First-principles data

At the DD-RSH-CAM level, wolframite-type MgMoO4 (pressure: 4 GPa) shows a calculated smallest direct gap of 5.132 eV. Experiment gives MgMoO4 (C2/m) at ambient pressure a band gap of 4.97 eV (single crystal, optical absorption edge). According to GGA-PBEsol, AlAsMgO in Pca21 has a formation energy of -1.5 eV/atom. According to PBEsol+DMFT, Mo3SeTe5 in R3 has a largest lasting moment of a d shell in the paramagnet of 0.071 μB and a largest instantaneous moment of a d shell of 1.812 μB. At the evGW0@r²SCAN level, Al5Bi2AsSb2 in R3m shows a calculated band gap of 0.8 eV. At the DFT-LDA level, AgAuPd3Sn in Pm shows a volume of 16 Å³/atom. At the GGA-PBEsol level, Ba2ZnAsSb in P21/m shows a formation energy of -0.9 eV/atom. At the BLYP level, I6SnTlY in P312 shows a volume of 52 Å³/atom. According to GGA-PBEsol, Ga6LaZn in P4/mmm has a lowest optical phonon at the zone centre (negative if imaginary) of 43.62 cm⁻¹, a resistivity from phonons at 300 K (in the basal plane) of 11.54 μΩ cm, a resistivity from phonons at 300 K (along c) of 49.54 μΩ cm, an electron-phonon coupling constant λ of 0.455 and an electrons' mean free path at 300 K of 9.064 nm. At the r2SCAN meta-GGA level, AlRhTa in Imma (lattice parameters set to TaCuAl values) shows a mean distance to the nearest neighbour of 2.601 Å and a mean distance from the Rh site to its 6 nearest neighbours of 2.466 Å. At the r²SCANh level, hexagonal SeZn (under +1.8% shear between [11-20] and [1-100]) shows a calculated smallest direct gap of 2.485 eV. When unstrained SeZn (wurtzite, P63mc) is measured, the band gap is 2.8 eV. At the r²SCAN+D3(BJ) level, CdS3Sn in R-3 shows a volume of 22 Å³/atom. At the r2SCAN meta-GGA level, YGaTe2 in Amm2 (remark: without LO-TO splitting) shows a highest zone-center phonon of 199 cm-1.